{"compound": "beta-cristobalite silicon dioxide", "space_group": "#122", "method": "PBEsol", "mean atomic volume [Å³/atom]": 15.3, "measured": "SiO2 (P3221): volume = 12.56 Å³/atom (298 K, diffraction)"}
{"compound": "tetragonal Tl2SCl4IBr", "space_group": "#107", "method": "MACE-MPA-0 (machine-learned potential)", "mean atomic volume [Å³/atom]": 32.0}
{"compound": "monoclinic AuNO2F6", "space_group": "#10", "method": "HSE06+D3(BJ)", "mean atomic volume [Å³/atom]": 13.8}
{"compound": "tetragonal Nb-Mo-Pt-Zn compound NbMoPt6Zn4", "space_group": "#139", "method": "r²SCAN+SOC", "mean atomic volume [Å³/atom]": 14.6}
{"compound": "LiPbBi", "space_group": "P4/nmm", "method": "mBEEF", "mean atomic volume [Å³/atom]": 25.9}
{"compound": "SrCaMgPAs", "space_group": "Cmc21", "system": "at 1 GPa", "method": "PBEsol", "mean atomic volume [Å³/atom]": 24.7}
{"compound": "tetragonal SrAg2GeP", "space_group": "#107", "method": "optB88-vdW", "mean atomic volume [Å³/atom]": 21.7}
{"compound": "cubic Mg-Ir-Cu-Al compound MgIrCuAl", "space_group": "#216", "method": "rev-vdW-DF2", "mean atomic volume [Å³/atom]": 14.1}
{"compound": "rhombohedral Ba-Cu-Al compound BaCu2Al", "space_group": "#166", "method": "LAK", "mean atomic volume [Å³/atom]": 23.9}
{"compound": "monoclinic magnesium vanadium telluride (MgV2Te4)", "space_group": "#12", "method": "r2SCAN", "mean atomic volume [Å³/atom]": 25.9}
{"compound": "tetragonal barium iridium silicide (BaIr2Si2)", "space_group": "#139", "method": "SevenNet-l3i5 (machine-learned potential)", "mean atomic volume [Å³/atom]": 20.6}
{"compound": "rhombohedral GeSc2STe3", "space_group": "#160", "system": "(0001) biaxial strain, ε = -1%", "method": "rVV10", "mean atomic volume [Å³/atom]": 26.8}